{"compound": "hexagonal Mn₆Sn₆Tm(101̄0)", "space_group": "P6/mmm, no. 191", "method": "DFT-r2SCAN", "specific surface energy [J/m2]": 0.9}
{"compound": "orthorhombic Ca₂Cu₂Sn", "space_group": "Cmmm, no. 65", "method": "DFT-HSE06", "calculated band gap [eV]": 0.0}
{"compound": "triclinic Li₂Mo₃S₄", "space_group": "P1, no. 1", "method": "a photovoltaic cell's simulation (drift-diffusion, with HSE06's gap and AMSET on r2SCAN's bands)", "monochromatic cell efficiency η at 405 nm [%]": 46.3, "PV cell fill factor under monochromatic laser light at 405 nm [%]": 88, "J_sc/P_in (405 nm laser) [mA/W]": 327, "open-circuit photovoltage under laser excitation at 405 nm [V]": 1.61}
{"compound": "tetragonal MoNTa(001)", "space_group": "P4/nmm, no. 129", "method": "DFT-PBEsol", "specific surface energy [J/m2]": 1.5}
{"compound": "Cs3Mg2F7", "space_group": "I4/mmm", "system": "(001) surface", "method": "DFT-r2SCAN", "specific surface energy [J/m2]": 0.1}
{"compound": "orthorhombic NaAl(CO₃)(OH)₂", "space_group": "Imma, no. 74", "method": "the RPA on formation and cohesion (on r2SCAN's orbitals)", "E_coh (RPA) [eV/atom]": 4.82, "ACFDT-RPA formation energy [eV/atom]": -2.00, "lab value": "formation enthalpy = -1963 kJ/mol (powder, 298 K, HCl solution calorimetry)"}
{"compound": "monoclinic Ir₅Mn", "space_group": "C2/m, no. 12", "method": "DFT-r2SCAN", "B_0 [GPa]": 315}
{"compound": "trigonal Au₃GaMg₂(101̄4)", "space_group": "P3̄m1, no. 164", "method": "DFT-r2SCAN", "work function φ [eV]": 4.2}
{"compound": "Hg2CdTe2S", "space_group": "Cmc21", "method": "r2SCAN+rVV10", "ρ [g cm⁻³]": 7.10, "E_compound − E_competing phases [meV/atom]": 56, "cohesive energy per atom [eV/atom]": 2.13}
{"compound": "AlSnO3", "space_group": "P-31m", "method": "DFT-r2SCAN", "B_0 [GPa]": 117}
{"compound": "L12 Co₃Ta", "space_group": "Pm3̄m, no. 221", "method": "DFT-r2SCAN", "first-stage gravimetric S uptake capacity [%]": 14.3}
{"compound": "monoclinic Cu₂SSe₃SiZn", "space_group": "Cm, no. 8", "method": "DFT-r2SCAN", "ρ [g cm⁻³]": 5.02, "E_compound − E_competing phases [meV/atom]": 10, "cohesive energy per atom [eV/atom]": 3.59}
{"compound": "trigonal BiMg₃Sb", "space_group": "P3m1, no. 156", "method": "the RPA on a reaction (on r2SCAN's orbitals, with some energies from r2SCAN)", "remark": "with the correction of another form of a product", "ΔE_RPA for release of Mg(s) [eV per Mg atom]": 0.55}
{"compound": "rhombohedral AuPSi", "space_group": "R3m, no. 160", "method": "AFQMC on cohesion (against r2SCAN)", "ΔE_coh (AFQMC − DFT) [eV/atom]": 0.10}
{"compound": "monoclinic Cu₂C₃N₆H₆Br₂", "space_group": "P2₁/m, no. 11", "method": "r2SCAN+rVV10", "formation energy per atom [eV/atom]": -0.3}
{"compound": "tetragonal CrO₄Ti", "space_group": "I4₁md, no. 109", "method": "r2SCANh", "largest site-resolved magnetic moment [μ_B]": 1.77, "μ_0M_s [T]": 0.40, "lowest energy among non-FM spin configurations, referenced to FM [meV per magnetic atom]": 10}
{"compound": "tetragonal CoFe₆Ge", "space_group": "P4/mmm, no. 123", "method": "DFT-r2SCAN", "formation energy per atom [eV/atom]": -0.1}
{"compound": "Mg2Pt3O8", "space_group": "P63mc", "method": "DFT-HSE06", "calculated band gap [eV]": 2.9}
{"compound": "rhombohedral MoO₆V₃", "space_group": "R3, no. 146", "method": "r2SCAN+U", "ρ [g cm⁻³]": 5.40, "E_compound − E_competing phases [meV/atom]": 14}
{"compound": "monoclinic Ca₂MoO₅", "space_group": "C2, no. 5", "method": "AFQMC on cohesion (against r2SCAN)", "ΔE_coh (AFQMC − DFT) [eV/atom]": -0.12}
{"compound": "AlB2-type B₂Sc", "method": "DFT-r2SCAN", "ρ [g cm⁻³]": 3.67, "E_compound − E_competing phases [meV/atom]": -465, "cohesive energy per atom [eV/atom]": 6.36, "electronic DOS g(E_F) [per eV per atom]": 0.28, "lab value": "density = 3.67 g/cm³ (hexagonal)"}
{"compound": "triclinic Ba₃O₁₁Te₄", "space_group": "P1̄, no. 2", "method": "diffusion Monte Carlo on cohesion (with LDA's fixed nodes)", "E_coh (DMC) [eV/atom]": 4.34}
{"compound": "spinel AlO₄V₂", "space_group": "Fd3̄m, no. 227", "method": "DFT-r2SCAN", "ρ [g cm⁻³]": 4.57, "E_compound − E_competing phases [meV/atom]": -43, "cohesive energy per atom [eV/atom]": 6.30, "electronic DOS g(E_F) [per eV per atom]": 0.16}
{"compound": "Ag2InGaTe4", "space_group": "I-4", "method": "DFT-r2SCAN", "V/N [Å3/atom]": 32}